{"formula": "RbBaSrTlI6", "sg": "#146", "xc": "r2SCAN+SOC", "volume [Å³/atom]": 51.7}
{"formula": "NaLi2Sb", "sg": "#225", "xc": "mBEEF", "volume [Å³/atom]": 18.8}
{"formula": "InGa2NAs2", "sg": "#8", "xc": "PBEsol", "volume [Å³/atom]": 19.8}
{"formula": "Sc3Ir2In3", "sg": "P-62m", "xc": "PBEsol", "volume [Å³/atom]": 19.3}
{"formula": "beta-Cu2HgI4", "sg": "I-42m", "case": "-3% uniaxial strain along [001]", "xc": "GFN1-xTB (tight binding)", "volume [Å³/atom]": 33.2, "measured": "unstrained Cu2HgI4 (I-42m): volume 32.45 Å³/atom (diffraction)"}
{"formula": "Sc3C2", "sg": "R-3m", "xc": "HSE06", "volume [Å³/atom]": 16.9}
{"formula": "HfMoGe", "sg": "Pnma", "case": "+0.5% uniaxial strain along [010]", "xc": "r2SCAN+D3(BJ)", "volume [Å³/atom]": 16.9}
{"formula": "CsZnSbBr4Cl2", "sg": "#5", "xc": "SCAN+rVV10", "volume [Å³/atom]": 35.5}
{"formula": "CdSe", "sg": "Fm-3m", "xc": "r²SCAN", "volume [Å³/atom]": 23.0, "measured": "CdSe (P63mc): volume 28.05 Å³/atom (diffraction)"}
{"formula": "BaCu", "sg": "#63", "xc": "N12", "volume [Å³/atom]": 32.5}
{"formula": "Zr3C2N", "sg": "I4/mmm", "xc": "MS-PBEl", "volume [Å³/atom]": 12.8}
{"formula": "HfZr3C4", "sg": "#65", "xc": "HSE06", "volume [Å³/atom]": 12.8}
{"formula": "BaAu2Ga", "sg": "R-3m", "xc": "MS-B86bl", "volume [Å³/atom]": 25.8}
{"formula": "Cu3Cd", "sg": "#221", "xc": "r2SCAN+rVV10+SOC", "volume [Å³/atom]": 13.3}
{"formula": "NbRh2Hg", "sg": "#139", "case": "-2% (001) biaxial strain", "xc": "SevenNet-l3i5 (machine-learned potential)", "volume [Å³/atom]": 16.4}
{"formula": "PdNiGe", "sg": "P4/nmm", "xc": "PET-OMat-S (machine-learned potential)", "volume [Å³/atom]": 13.8}
{"formula": "AuGa7", "sg": "#225", "xc": "LDA", "volume [Å³/atom]": 17.0}
{"formula": "K2PdClBr3", "sg": "#38", "xc": "vdW-DF3-opt1", "volume [Å³/atom]": 30.7}
{"formula": "TiAuIn2", "sg": "P4/mmm", "xc": "HISS+SOC", "volume [Å³/atom]": 18.8}
{"formula": "TiSiC2", "sg": "P3m1", "case": "at 12 GPa", "xc": "r²SCAN", "volume [Å³/atom]": 11.0}
{"formula": "K2LuInO4", "sg": "#10", "xc": "SevenNet-0 (machine-learned potential)", "volume [Å³/atom]": 15.3}
{"formula": "ZnInAlSeTe3", "sg": "P1", "xc": "LDA", "volume [Å³/atom]": 28.5}
{"formula": "Rb2GeF4Br2", "sg": "#139", "case": "+0.75% (100) biaxial strain", "xc": "r²SCAN", "volume [Å³/atom]": 25.3}
{"formula": "WCo3AlCu", "sg": "#139", "xc": "HSE06", "remark": "doubtful: it relaxed to a cell whose proportions differ from the given one's by over 8%", "volume [Å³/atom]": 13.0}
{"formula": "Fr2AgCl5", "sg": "P4/mmm", "xc": "PBEsol", "volume [Å³/atom]": 33.5}
{"formula": "chalcopyrite CuBSe2", "xc": "PBEsol", "volume [Å³/atom]": 16.6}
{"formula": "ZrHfNbN3", "sg": "#156", "case": "-2.25% (0001) biaxial strain", "xc": "r2SCAN+SOC", "volume [Å³/atom]": 11.2}
{"formula": "SrGe2Br6", "sg": "#12", "xc": "r2SCAN+rVV10", "volume [Å³/atom]": 31.7}
{"formula": "LiSr4B3N6", "sg": "#229", "xc": "HSE06", "volume [Å³/atom]": 14.8, "measured": "volume 14.80 Å³/atom (diffraction)"}
{"formula": "Zr2Mo3Ir", "sg": "#166", "xc": "r²SCAN", "volume [Å³/atom]": 17.8}
{"formula": "PbSn2Se2Te", "sg": "#156", "xc": "BEEF-vdW", "volume [Å³/atom]": 31.2}
{"formula": "Ti2VMoN2", "sg": "#44", "case": "uniaxial strain ∥ [001]: -1%", "xc": "MACE-MPA-0 (machine-learned potential)", "volume [Å³/atom]": 11.8}